Simulation summary

formula  space group  case  theory  remark  result  measured
ZrVCoSi2  I-4m2  -  r²SCAN  -  net magnetic moment μ 0.52 Bohr magnetons per atom  -
InCl  Cmcm  -  TM  doubtful: it relaxed to a cell whose proportions differ from the given one's by over 8%  V/N 27.2 Å^3/atom  InCl (P213): volume 29.56 Å³/atom (diffraction)
KI2  C2/m  -  r²SCAN  -  V/N 48.9 Å^3/atom  -
Hf2MnIr  Fm-3m  -  PBEsol  -  V/N 16.1 Å^3/atom  -
In3AlAs2Sb2  Fmm2  -  PBEsol  -  V/N 29.9 Å^3/atom  -
Ru2Rh  P-6m2  -  rSCAN  doubtful: it includes the strain energy of another functional's geometry  formation energy per atom 0.01 eV/atom  -
ZnHfS2O  Cc  -  r2SCAN+D3(BJ)-ATM  doubtful  average electron effective mass 0.70 m0  -
lithium niobate-type MgTiO3  -  -0.5% strain applied along the [0001] axis  PET-OMAD-S (machine-learned potential)  -  V/N 10.1 Å^3/atom  unstrained MgTiO3 (R-3): volume 10.25 Å³/atom (diffraction)
ZrTi2ZnIn2  I4/mmm  -  LDA  doubtful: it includes the strain energy of another functional's geometry  formation energy per atom -0.26 eV/atom  -
La2Se2HF  P-6m2  -  PBEsol  -  formation energy per atom -2.29 eV/atom  -
Hg2Pd3  C2/m  lattice parameters set to Hg2Ag3 values  r²SCAN  -  wavenumber of the lowest-lying optical phonon at the Brillouin zone centre (negative if imaginary) 44.95 1/cm  -
TaPt2  Immm  at 3 GPa  MACE-MPA-0 (machine-learned potential)  -  V/N 16.1 Å^3/atom  TaPt2 (Cmcm) at ambient pressure: volume 15.90 Å³/atom (diffraction)
Ag7P  Fm-3m  -  PET-MAD-S 1.6 (machine-learned potential)  -  polycrystalline longitudinal sound velocity 3.579 km s⁻¹; vt (polycrystal) 1.660 km s⁻¹; Debye temperature (elastic) 216.0 K  -
TaTi4C5  I4/m  -  HSE12s  -  computed band gap 0.00 eV  -
GaS  R-3m  -  r2SCAN+D3(BJ)  -  lattice parameter a 3.587 Å; unit cell dimension c 23.24 Å; density 3.916 g cm⁻³; average distance from each atom to its closest neighbor 2.328 Å  a = 3.605, c = 23.45 Å (3-layer polytype, powder X-ray diffraction); GaS (P63/mmc): density 3.86 g/cm³ (298 K)
WPd4  I4/m  lattice parameters set to WNi4 values  r2SCAN+SOC  -  mean density of states in a window of roughly ±0.2 eV centred on EF 0.545 states/eV per atom  -